MoTi₂S₅Se [Cm] / rVV10 / volume 19.5 Å3/atom
ScInS2 [R3m] / DFT (PBEsol) / volume 21.5 Å3/atom
Li2Ga [Cmcm], +1% uniaxial strain along [010] / r²SCAN+SOC / volume 15.3 Å3/atom; vs measured: unstrained Li2Ga (Cmcm): volume = 15.83 Å³/atom (diffraction)
SnGe₂Si₅ [R3m] / GFN1-xTB (tight binding) / volume 23.6 Å3/atom
AlFeMnW [F4̄3m], biaxially strained by -1% in the (001) plane / DFT (PBEsol) / volume 12.0 Å3/atom
Al4GeHfO10 [Amm2], at 2.5 GPa / r²SCAN+D3(BJ)-ATM / volume 10.3 Å3/atom
Ga₃InAs₄ [P3m1] / GFN1-xTB (tight binding) / volume 24.3 Å3/atom
SnPbMgS₃ [P3m1] / DFT (PBEsol) / volume 22.4 Å3/atom
InZnTi₄N₂ [P6̄m2] / HSE06 hybrid DFT / volume 13.6 Å3/atom
NiFePt₂Ca₄N₂ [I4/mmm], biaxially strained by +1.6% in the (001) plane / r2SCAN meta-GGA / volume 18.0 Å3/atom
PtNb [P4/mmm] / DFT (PBEsol) / volume 15.8 Å3/atom
In₄PAsSb₂ [Cm] / r2SCAN meta-GGA / volume 31.1 Å3/atom
AsSBr [P1̄] / optB88-vdW / volume 25.6 Å3/atom
Ba3Ca3Bi2SbH3 [R32], at 4 GPa / HSE03 / volume 26.4 Å3/atom
Zr₃C₂P [P6₃/mmc] / DFT-LDA / volume 14.3 Å3/atom
MnRuNiGa [I-4m2] / DFT (PBEsol) / volume 12.5 Å3/atom
SnInTe₃ [P3̄1m] / HSE06+D3(BJ) / volume 32.1 Å3/atom
Y₂GeBr₂ [R3̄m] / HSE06+D3(BJ) / volume 27.6 Å3/atom
ZnNiSr₂N [P4/mmm] / AM05 / volume 20.6 Å3/atom
In₂YTe₂S₂ [Cm] / r2SCAN meta-GGA / volume 28.6 Å3/atom
SnPb₃STe₃ [R3m], ε_[0001] = -1%, uniaxial / r²SCAN+rVV10 / volume 31.3 Å3/atom
Pt₆SiGe₃ [C2/m], ε_[100] = +1.6%, uniaxial / r²SCAN+SOC / volume 15.9 Å3/atom
Ga₂In₃AsSb₄ [R3m] / DFT-LDA / volume 30.1 Å3/atom
PbCdSnS3 [P3m1], +1.5% biaxial strain in the (0001) plane / SevenNet-0 (machine-learned potential) / volume 24.7 Å3/atom